First-principles data

Within DFT-PBEsol, PtCu6In (P-6m2) is found to have a calculated band gap of 0.00 eV.

TiCu5As (P4/mmm, tetragonal) was studied in DFT-r2SCAN, where its calculated band gap equals 0.00 eV.

Within r²SCAN+rVV10, C6H9BrN2Se2 (C2/c, monoclinic) (constrained to the C6H9BrN2S2 lattice) (remark: doubtful) is found to have a hole mass (harmonic mean over directions) of 2.623 m_e.

Within MACE-MPA-0 (machine-learned potential), KAuSe (P4/nmm) (remark: without LO-TO splitting) is found to have a top optical phonon of 132 cm-1.

YPd5Se (P4/mmm, tetragonal) (+1.5% uniaxial strain parallel to [001]) was studied in DFT-r2SCAN, where its reflectance at 589 nm equals 52.45 %, its refractive index at 589 nm equals 3.009, its extinction coefficient at 589 nm equals 3.040, its refractive index at 193 nm equals 1.244 and its extinction coefficient at 193 nm equals 1.767.

Within PET-OMat-S+D3(BJ) (machine-learned potential), As4Te2S (R-3m) (remark: doubtful: it relaxed to a cell whose proportions differ from the given one's by over 8%) is found to have an elastic constant C44 of 51.44 GPa and a Poisson's ratio (Hill average) of 0.247.

CrPt2 (Immm) (on the lattice of NbPt2) was studied in AM05, where its net moment equals 0.77 μB/atom.

AlB2-type TaB2 was studied in DFT-PBEsol, where its bulk modulus equals 320 GPa. As measured, TaB2 (P6/mmm) has a bulk modulus of 336.3 GPa (AlB2-type hexagonal, powder, equation of state from high-pressure X-ray diffraction).

Within DFT-PBEsol, NaBa2O6Br (Fm-3m, cubic) (remark: doubtful) is found to have a calculated band gap of 0.82 eV.

Pb5SiO8 (P-1, triclinic) was studied in DFT-HSE06, where its calculated smallest direct gap equals 3.449 eV and its median energy of the optical transitions equals 6.518 eV.

Within PET-MAD-S 1.6 (machine-learned potential), Hg2Zn2S3Te (R3m, rhombohedral) (biaxial ε_∥ = -0.5%, (11-20) plane) is found to have a volume of 24.6 Å³/atom.

Within MACE-MPA-0 (machine-learned potential), Sr2TaNbN2O4 (P4bm, tetragonal) is found to have an energy of formation of -2.40 eV/atom.

Within DFT-r2SCAN, Mg6O5Se (C2/m, monoclinic) (remark: doubtful) is found to have a hole mass (harmonic mean over directions) of 0.775 m_e.

MoCo4Al5 (P4/mmm, tetragonal) (biaxial ε_∥ = -2.4%, (001) plane) was studied in DFT-r2SCAN (remark: doubtful), where its energy relative to the unstrained cell equals 5.981 meV/atom.

Ca2Zn4AlSi3 (C222) was studied in DFT-PBEsol (remark: doubtful: the k-mesh, or the interpolation on it, may be too coarse), where its lattice constant a equals 5.720 Å and its lattice constant c equals 5.647 Å.

hexagonal-diamond Ge (P63/mmc) (+4.5% biaxial strain in the (11-20) plane, other dimensions held) was studied in PET-OMAD-S (machine-learned potential), where its energy relative to the unstrained cell equals 39.27 meV/atom and its mean in-plane stress, positive in tension equals 5.592 GPa.

Within DFT-r2SCAN, YbPt (Pm-3m, cubic) (+2.4% equibiaxial strain in (111), other strain components zero) (remark: doubtful: the average over energy may be far from the value at the Fermi level itself, and can even change the other way) is found to have a density of states within about 0.2 eV of the Fermi level of 10.23 states/eV per atom.

SbAl4BAs6 (P3m1, trigonal) was studied in DFT-PBEsol (remark: without LO-TO splitting), where its top optical phonon equals 567 cm-1.

Within HSE06+D3, hexagonal close-packed Ar (remark: doubtful) is found to have a hole mass (harmonic mean over directions) of 3.722 m_e.

Al2Fe3Ge (R-3m, rhombohedral) was studied in AM05+SOC (remark: not the ground state), where its density of states within about 0.2 eV of the Fermi level equals 0.518 states/eV per atom, its largest spin moment on one atom equals 1.553 μB and its largest orbital moment on one atom, in size equals 0.057 μB.

alpha-SrSiO3 (C2/c, monoclinic) (+2.4% uniaxial strain parallel to [010]) was studied in SOGGA, where its calculated smallest direct gap equals 4.649 eV.

Within DFT-HSE06, CuP2MoSe6 (C2, monoclinic) (remark: doubtful: it includes the strain energy of another functional's geometry) is found to have an energy of formation of -0.27 eV/atom.

Mn2Fe2Pd3 (Imm2) (+4.5% shear strain between [100] and [010]) was studied in PET-OMat-S (machine-learned potential), where its energy relative to the unstrained cell equals 8.814 meV/atom and its shear stress equals 4.626 GPa.

Within rev-vdW-DF2, Sb2Se5 (C2/m, monoclinic) (constrained to the As2Se5 lattice) is found to have a mean distance to the nearest neighbour of 2.623 Å and a mean distance from the Sb site to its 3 nearest neighbours of 2.616 Å.